Calculated properties

When double perovskite Sr2ScTaO6 [P2_1/c, #14] is calculated with HSE06, the volume is 13.1 Å³ per atom. In experiments on SiC (P63mc), the density is 3.2 g/cm³ (2H wurtzite, single crystal, X-ray density, X-ray diffraction). In experiments on SiC (phase not stated), the cohesive energy is 283 kcal/mol (heat of vaporization). When 2H-SiC [P6_3mc, #186] is calculated with r2SCAN, the density is 3.22 g/cm³, the energy above competing phases is -295 meV/atom and the cohesive energy is 6.44 eV/atom. As measured, VBr2 (P-3m1) has a formation enthalpy of -347.5 kJ/mol (298 K). We ran r²SCAN+rVV10 on VBr2 [R-3m] and found that its energy of formation is -1.28 eV per atom. When K3AuSn2O3 [P-3m1] is calculated with vdW-DF3-opt2, the net moment is 0.00 μB per atom. We ran r²SCAN+rVV10 on Si4C12ClF15 [P1] and found that its volume is 13.5 Å³ per atom. When VOBr2 [Imm2, #44] is calculated with r²SCAN+U (remark: the magnetic order is undecided), the net moment is 0.25 μB per atom. Experiment gives La2CuIrO6 (triclinic double perovskite, P-1) an ordered moment of 0.69 μB (for Cu, 1.6 K, neutron powder diffraction). We ran r²SCAN+rVV10 on La2CuIrO6 [P-1, #2] and found that its largest atomic moment is 0.63 μB, its magnetisation is 0.19 T, its size of the spin polarisation at Fermi level is 100 % and its lead of parallel spins over the best other order is 16 meV per magnetic atom. When KLi2FeF6 [I4mm, #107] is calculated with r²SCAN+U, the largest atomic moment is 3.97 μB, the magnetisation is 0.00 T and the lead of parallel spins over the best other order is -111 meV per magnetic atom. When Li3FeN2 [Ibam] is calculated with HSE06, the computed band gap is 3.09 eV. When KSbF6 (cubic, Ia-3) is measured, the density is 3.457 g/cm³. We ran PBE on KSbF6 [Fm-3m] and found that its density is 2.34 g/cm³, its energy above competing phases is -236 meV/atom and its cohesive energy is 3.86 eV/atom. When BaTa2O6 (hexagonal, P6/mmm) is measured, the density is 7.65 g/cm³ (experimental density). When BaTa2O6 [C2/m, #12] is calculated with r2SCAN, the density is 7.01 g/cm³, the energy above competing phases is 66 meV/atom and the cohesive energy is 7.11 eV/atom. When BaSb2O6 [P6_3/mcm, #193] is calculated with r2SCAN, the energy of formation is -2.08 eV per atom. We ran r2SCAN on La3ScO6 [R3] and found that its net moment is 0.00 μB per atom. When Na3Bi [P6_3/mmc, #194] is calculated with r²SCAN+rVV10, the net moment is 0.00 μB per atom. We ran PBE on Cs2PdAs2 [Cmcm, #63] and found that its density is 4.88 g/cm³ and its cohesive energy is 2.75 eV/atom. We ran r2SCAN on GeNb2Te4 [P2_1/c, #14] and found that its density is 6.52 g/cm³, its energy above competing phases is -26 meV/atom and its cohesive energy is 4.23 eV/atom.